Comparing methods with experiment: net moment

MnFeNiGa (F-43m): experiment: 0.8625 μB (saturation moment per atom, 5 K, SQUID magnetometry) | calculated: r²SCAN 1.032 μB/atom; PBEsol 1.003 μB/atom; LDA 0.996 μB/atom; PBEsol+SOC 1.003 μB/atom; HSE06 1.83 μB/atom
rhombohedral CrI3: experiment: 0.775 μB (saturation moment per atom, BiI3 type); 0.75 μB (saturation moment per atom, SQUID magnetometry) | calculated: rVV10 0.75 μB/atom; r2SCAN+rVV10 0.75 μB/atom; LDA 0.75 μB/atom; HSE06+D3(BJ) 0.75 μB/atom; HSE06 0.75 μB/atom
CrTiF5 (C2/c): experiment: 0.254 μB (saturation moment per atom, spontaneous, extrapolated to 0 K) | calculated: r²SCAN 0 μB/atom; r2SCAN+rVV10 0 μB/atom; r2SCAN+U+rVV10 0 μB/atom; r2SCAN+U 0 μB/atom
Sr2CoGe2O7 (P-421m): experiment: 0.275 μB (saturation moment per atom, in a saturating field, along c, 1.4 K, pulsed-field magnetization); 0.285 μB (saturation moment per atom, in a saturating field, in the basal plane, 1.4 K, pulsed-field magnetization) | calculated: r²SCAN 0 μB/atom; r2SCAN+U 0 μB/atom; PBE+U 0 μB/atom
stannite-type Cu2MnSnS4: experiment: 0.5875 μB (saturation moment per atom, in a saturating field, 1.4 K, vibrating-sample magnetometry) | calculated: PBEsol 0.601 μB/atom; r2SCAN+rVV10 0.624 μB/atom; r²SCAN 0.62 μB/atom; LDA 0.595 μB/atom; HSE06 0.625 μB/atom
Lu2NiMnO6 (P21/c): experiment: 0.52 μB (saturation moment per atom, 2.5 K, magnetometry) | calculated: r2SCAN+U 0.5 μB/atom; r²SCAN 0 μB/atom; PBE+U 0.5 μB/atom; r2SCAN+U+rVV10 0.5 μB/atom; PBE 0 μB/atom
C14 ScFe2 (P63/mmc): experiment: 0.967 μB/atom (at 4.2 K, by magnetometry); 0.773 μB/atom (at 4 K, from magnetisation isotherms, on a powder) | calculated: HSE06 1.39 μB/atom; PBEsol 0.787 μB/atom; r²SCAN 1.143 μB/atom; LDA 0.667 μB/atom; PBE0 1.313 μB/atom
CeSb (Fm-3m): experiment: 1 μB (saturation moment per atom, field-aligned paramagnetic phase above the 1/3 plateau, single crystal, SQUID magnetometry) | calculated: r²SCAN 0.495 μB/atom; PBE 0.389 μB/atom; LDA (VWN) 0.388 μB/atom; PBEsol 0.379 μB/atom; HSE06 0.504 μB/atom
UCuP2 (I4/mmm): experiment: 0.245 μB/atom (by magnetic measurements, on a single crystal) | calculated: LDA (VWN) 0.375 μB/atom; r²SCAN 0.57 μB/atom; PBE 0.472 μB/atom; PBEsol 0.401 μB/atom; OFR2 0.439 μB/atom
GdCo3 (R-3m): experiment: 0.55 μB (saturation moment per atom) | calculated: r²SCAN 0.792 μB/atom
cubic double perovskite Ba2MgReO6: experiment: 0.0307 μB (saturation moment per atom, 2 K, magnetometry at 7 T along the easy [110] axis) | calculated: r²SCAN 0.1 μB/atom; PBE 0.096 μB/atom; PBEsol 0.058 μB/atom
CePdGa6 (P4/mmm): experiment: 0.1375 μB (saturation moment per atom, layered tetragonal, single crystal, in a saturating field, 2 K, SQUID magnetization) | calculated: WC 0.089 μB/atom; PBEsol+U+SOC 0.031 μB/atom; r²SCAN 0.128 μB/atom; PBE 0.075 μB/atom; PBEsol 0.029 μB/atom